According to MS0, Al4N3P in R3m, rhombohedral has a cell volume per atom of 12 Å³/atom.

According to HSE06 hybrid DFT, La8Sb3As2S3 in C2/m has a cell volume per atom of 30 Å³/atom.

At the Stillinger-Weber (force field) level, Hg6SSeTe4 in P3m1, trigonal shows a cell volume per atom of 31 Å³/atom.

At the r2SCAN meta-GGA level, wurtzite InP in P63mc shows a cell volume per atom of 26 Å³/atom. As measured, InP (F-43m) has a volume of 25.03 Å³/atom (diffraction).

At the r2SCAN meta-GGA level, Mg6Ba2Si2Ge in Amm2, orthorhombic shows a cell volume per atom of 26 Å³/atom.

At the DFT (PBEsol) level, Zr3O in P6322, hexagonal shows a cell volume per atom of 17 Å³/atom. Experimentally, Zr3O (R-3c) has a volume of 17.83 Å³/atom (diffraction).

At the HSE06 hybrid DFT level, BaTa2S6 in C2/m (+2% biaxial strain in the (100) plane) shows a cell volume per atom of 28 Å³/atom.

According to PET-MAD-S 1.6 (machine-learned potential), PbSnPd5 in P4/mmm, tetragonal (uniaxial [001] strain of -1%) has a cell volume per atom of 18 Å³/atom.

At the rev-vdW-DF2 level, Bi2Sb2Se3Te3 in R3m, rhombohedral shows a cell volume per atom of 31 Å³/atom.

According to r2SCAN+D3(BJ), Sn2TaZrS8 in P2/m, monoclinic (+1.2% equibiaxial strain in (100)) has a cell volume per atom of 23 Å³/atom.

According to DFT (PBEsol), Y4SiPTeSe in Imma, orthorhombic (C2/m-type order, 100% pairs of dissimilar atoms) has a cell volume per atom of 25 Å³/atom.

At the r2SCAN meta-GGA level, PtRh6Mg in C2/m, monoclinic (P = 5 GPa) shows a cell volume per atom of 14 Å³/atom.